formula; symmetry; functional; average volume per atom [Å^3/atom]; measured
As8O13; R3m; r²SCAN+D4; 15.9; -
Y3AlC; Pm-3m; r²SCAN+rVV10; 23.2; -
Ti2SbTe; P-6m2; GGA-PBEsol; 21.1; -
intermetallic Li5Sn2; R-3m; r²SCAN+rVV10; 17.9; volume 18.37 Å³/atom (diffraction)
Rb2SnS2 (rubidium tin sulfide); Pm; r²SCAN+rVV10; 34.4; -
Li2MgIrGe (lithium magnesium iridium germanide); R3m; GGA-PBE; 15.0; -
copper(III) fluoride; R-3c; r²SCAN; 11.1; -
Th4(B12O20)(PO4)4; P-1; r²SCAN; 13.9; -
SrIr2As2 (strontium iridium arsenide); I4/mmm; r²SCAN+rVV10; 19.9; -
Cs6PdAu4H18 (cesium palladium gold hydride); I4/mmm; r²SCAN+rVV10; 18.3; -
BaGe2As2; P42mc; r²SCAN+rVV10; 26.5; volume 26.26 Å³/atom (diffraction)
Hg2AlSBr2; C2/m; r²SCAN+rVV10; 28.6; -
intermetallic LiPt2Bi3; R3m; r²SCAN; 23.9; -
CaMg4Pb2Ge (calcium magnesium lead germanide); Amm2; r²SCAN; 27.2; -
lithium tetrasilicate; P2; r²SCAN+rVV10; 14.2; -
MgSnGeTe3; P3m1; r²SCAN+rVV10; 28.2; -
Sc2Zr3S7 (scandium zirconium sulfide); P-1; GGA-PBEsol; 19.2; -
TcRu2B5 (technetium ruthenium boride); P-6m2; B3LYP; 9.3; -
ordered K0.5Na0.5; P63/mmc; r²SCAN; 55.9; -
RbCdAs (rubidium cadmium arsenide); P63/mmc; r²SCAN+rVV10; 31.4; -
α-lead orthovanadate; -; r²SCAN; 15.3; Pb3V2O8 (R-3m): volume 16.27 Å³/atom (diffraction)
Ca3PCl3; Pm-3m; r²SCAN+rVV10; 25.8; volume 26.22 Å³/atom (diffraction)
CsBiO2 (cesium bismuth oxide); P-3m1; r²SCAN; 23.6; -
intermetallic Ti3W2Zn; P-3m1; r²SCAN; 15.6; -